We ran r2SCAN on Zr3PbC (Pm-3m) and found that its theoretical energy gap is 0.00 eV.

When Bi3ScS6 (R-3) is calculated with G₀W₀@r2SCAN, the theoretical G0W0 band gap is 2.41 eV.

When Fe3Pb2 (R-3m) is calculated with r2SCAN, the volumetric mass density is 10.79 g cm⁻³, the formation energy with respect to competing phases is 286 meV/atom, the cohesive energy of the solid is 3.64 eV atom⁻¹ and the Fermi-level density of states is 0.60 per eV per atom.

We ran r2SCAN on CsNdZnSe3 (Cmcm) and found that its volumetric mass density is 4.98 g cm⁻³.

When the (100) surface plane of CsSCN (Pnma) is calculated with r2SCAN+rVV10, the E_surf is 0.22 J m-2.

When SrPd5 (P6/mmm) is calculated with PBEsol, the volumetric mass density is 9.49 g cm⁻³, the formation energy with respect to competing phases is -4 meV/atom and the Fermi-level density of states is 0.88 per eV per atom. As measured, it has a density of 9.266 g/cm³ (Cu5Ca type).

When Fe4Co3 (R-3m) is calculated with r2SCAN, the highest magnetic moment on any atom is 2.87 Bohr magnetons, the Js is 2.43 T, the absolute DOS spin polarization at EF is 42 % and the ferromagnetic stabilization energy relative to the lowest competing magnetic order is 155 meV per magnetic atom.

When half-Heusler ScPtSb is calculated with r2SCAN+rVV10, the energy separation to the next conduction band at the CBM is 0.79 eV, the minimum VB1–VB2 splitting over states near the VBM is 0.00 eV, the hole effective mass in the lightest direction is 0.35 m_0, the hole effective mass in the heaviest direction is 0.35 m_0, the magnitude of the exchange splitting of the valence band edge is 0.00 eV and the splitting between the top two valence bands at the VBM is 0.00 eV.

When Y3In (P6_3/mmc) is calculated with r2SCAN, the V/N is 29.2 Å3/atom.

We ran r2SCAN+U on MnTiO3 (R3c) and found that its energy to create one oxygen vacancy on a crystal facet is 4.67 eV.

When Ag8GaAs7Se16 (P-1) is calculated with r2SCANh, the total magnetic moment per atom is 0.00 μB per atom.

We ran HSE06 on Ga2Te5 (C2/m) and found that its theoretical smallest direct gap is 1.39 eV and its bandgap calculated with spin–orbit coupling (SOC) is 1.15 eV. Experimentally, Ga2Te5 (I4/m) has a smallest direct gap of 1.36 eV (film, optical absorption corrected for scattering).

When Hg4Te3Se (Pmn2_1) is calculated with r2SCAN+rVV10, the V/N is 33.3 Å3/atom.

We ran r2SCAN on Eu3Ag2 (P4/mbm) and found that its highest magnetic moment on any atom is 7.05 Bohr magnetons, its Js is 1.70 T, its absolute DOS spin polarization at EF is 43 % and its ferromagnetic stabilization energy relative to the lowest competing magnetic order is 19 meV per magnetic atom.

We ran r2SCAN+rVV10 on As2TeSe2 (C2/m) and found that its V/N is 26.1 Å3/atom.

We ran r2SCAN on the (0001) surface plane of SrCaN (R3m) and found that its E_surf is 0.45 J m-2.